First-principles data

At the PBE level, BiFe2AlO6 (space group R3) shows a formation energy of -1.55 eV per atom.
At the PBE level, CN$_4$SiTa$_4$W$_4$ (space group C222) (remark: doubtful: it includes the strain energy of another functional's geometry) shows a formation energy of -0.09 eV per atom.
According to PBE, TiTaAl2 (space group P2/m) has a formation energy of -0.14 eV per atom.
At the optB88-vdW level, FeNi (space group Pm$\bar{3}$m) (remark: doubtful: it includes the strain energy of another functional's geometry) shows a formation energy of 0.11 eV per atom.
At the MACE-MPA-0 (machine-learned potential) level, Co$_3$Mn$_2$Pd (space group P3m1) shows a formation energy of 0.12 eV per atom.
At the SevenNet-l3i5 (machine-learned potential) level, Au$_4$In$_6$Rb (space group P$\bar{6}$m2) shows a formation energy of -0.28 eV per atom.
At the r2SCAN level, Al$_5$AsInSb$_5$ (space group Cm) shows a formation energy of -0.29 eV per atom.
At the r2SCAN level, ditantalum pentoxide (space group Cmmm) (remark: doubtful: it includes the strain energy of another functional's geometry) shows a formation energy of -3.10 eV per atom. When Ta2O5 (phase not stated) is measured, the formation enthalpy is -488.8 kcal/mol (298 K, combustion calorimetry).
At the r2SCAN level, O$_8$TiZr$_3$ (space group Pm$\bar{3}$m) shows a formation energy of -3.50 eV per atom.
According to r2SCAN, C$_6$PbSi$_5$ (space group P3m1) (remark: doubtful: it includes the strain energy of another functional's geometry) has a formation energy of 0.09 eV per atom.
According to PET-MAD-S 1.6 (machine-learned potential), WMo2N3 (space group P-3m1) has a formation energy of -0.45 eV per atom.
At the PBE level, AgCo (space group P$\bar{6}$m2) (FM) shows a formation energy of 0.45 eV per atom.
At the PBE level, Hf3V2N5 (space group R-3m) shows a formation energy of -1.40 eV per atom.
According to PET-OMAD-S (machine-learned potential), Mo$_3$N$_4$Nb (space group Cmmm) has a formation energy of -0.48 eV per atom.
According to LDA, Cd$_2$O$_8$SSe (space group Amm2) (remark: doubtful: it includes the strain energy of another functional's geometry) has a formation energy of -1.25 eV per atom.
At the PBE+U level, Ag$_4$Mn$_3$O$_8$V (space group P2/m) shows a formation energy of -1.52 eV per atom.
According to PBEsol, MnFe2Pt2Pd7 (space group Pmm2) (remark: doubtful: it includes the strain energy of another functional's geometry) has a formation energy of -0.13 eV per atom.
According to r2SCAN, hafnium(IV) silicate (space group I4$_1$md) (remark: doubtful: it includes the strain energy of another functional's geometry) has a formation energy of -3.23 eV per atom. Measurements on HfSiO4 (I41/amd) find a formation enthalpy of -2050 kJ/mol, or -3.542 eV/atom (powder, 298 K, drop solution calorimetry).
At the rev-vdW-DF2 level, aluminium antimonide (space group P4/nmm) shows a formation energy of 0.18 eV per atom. Measurements on AlSb (F-43m) find a formation enthalpy of -50.4 kJ/mol (298 K, tabulated standard enthalpy).
At the r2SCAN level, CuZr (space group Cmcm) shows a formation energy of -0.14 eV per atom.
At the PET-MAD-S 1.6 (machine-learned potential) level, Al$_2$Ge$_2$LaRb (space group Pmm2) shows a formation energy of -0.36 eV per atom.
According to r2SCAN, O$_9$Pb$_3$Sn$_2$Zr (space group P4mm) (remark: doubtful: it includes the strain energy of another functional's geometry) has a formation energy of -1.99 eV per atom.
According to PBEsol, CuN$_2$RbTi (space group P$\bar{4}$m2) has a formation energy of -0.60 eV per atom.
According to PW91, AgCl$_2$Li (space group R$\bar{3}$m) (remark: doubtful: it includes the strain energy of another functional's geometry) has a formation energy of -1.13 eV per atom.